Calculated properties

[r²SCAN linear response] BaNi2F6 in Fm-3m, transition: Néel: molecular-field Néel point from a linear-response calculation = 413 K, Weiss constant θ from linear-response Jij = -421 K, magnon bandwidth from linear-response theory = 114 meV, magnon velocity vm calculated by the linear-response method = 39.9 km/s
[r²SCAN+rVV10] rubidium triiodide (RbI3) in Pa-3: volume = 45.3 Å3/atom
[r2SCAN] ZrGeTe4 in Cmc21: formation energy per atom = -0.60 eV per atom
[r²SCAN+rVV10] Bi4Ag2Mn2Ca3 in C2: maximum local magnetic moment = 4.18 μ_B, volume magnetization μ0M = 0.00 T, E(lowest non-FM order) − E(FM) = -92.3 meV per magnetic atom
[HSE06] CsAu in Cmcm: computed minimum direct energy gap = 0.43 eV
[rev-vdW-DF2] BiLaTe3 in R3m: volume = 36.6 Å3/atom
[PBE] Ru7U4As6 in Im-3m: volume = 17.1 Å3/atom; vs experiment: volume = 16.85 Å³/atom (diffraction)
[r2SCAN] PuTh2O6 in P-3m1: formation energy per atom = -3.98 eV per atom
[r2SCAN] ZnLa2Sb4 in I-4m2: crystallographic density Dx = 6.80 g/cc, energy relative to competing phases = 8 meV per atom, cohesive energy of the solid = 3.72 eV per atom, total DOS at the Fermi energy = 0.31 per eV per atom
[r2SCAN] Rb2CsAs in Fm-3m: crystallographic density Dx = 4.02 g/cc, energy relative to competing phases = 12 meV per atom, cohesive energy of the solid = 1.66 eV per atom
[r2SCAN] Th4BC2 in I4/mmm: formation energy per atom = -0.26 eV per atom
[PBE] SnBaNa2 in Pmmn: crystallographic density Dx = 3.44 g/cc, cohesive energy of the solid = 2.15 eV per atom, total DOS at the Fermi energy = 0.04 per eV per atom